Simulation summary

CdZn3O4 in R-3m by r2SCAN -> mean atomic volume 10.5 Å^3/atom
L12 TiNi3 in Pm-3m by LDA -> mean atomic volume 10.9 Å^3/atom; vs experiment: TiNi3 (P63/mmc): volume = 11.67 Å³/atom (diffraction)
Al3NPAs in P3m1, +0.5% biaxial strain in the (11-20) plane by TM -> mean atomic volume 17.5 Å^3/atom
ThSiSe in I4/mmm by PBEsol -> mean atomic volume 22.8 Å^3/atom
BaLa2SnO6 in R3, -3% uniaxial strain along [0001] by r2SCAN+SOC -> mean atomic volume 16.6 Å^3/atom
Sc2Ga2AlAs5 in I-4m2 by LDA -> mean atomic volume 24.2 Å^3/atom
NbVO5 in Ama2 by PBEsol -> mean atomic volume 20.3 Å^3/atom
AlP in P42/mnm, -3% biaxial strain in the (100) plane by r2SCAN+D3(BJ)-ATM -> mean atomic volume 20.6 Å^3/atom
CaLaCu2As2 in P-3m1 by HSE06 -> mean atomic volume 20.9 Å^3/atom
half-Heusler TiIrSb in F-43m by WC -> mean atomic volume 19.1 Å^3/atom
ordered Ge0.25Si0.75O2 in C2/m by rigid-ion Morse (force field) -> mean atomic volume 8.6 Å^3/atom
NiAs-type MgSe, -1.5% biaxial strain in the (0001) plane by MS0 -> mean atomic volume 20.0 Å^3/atom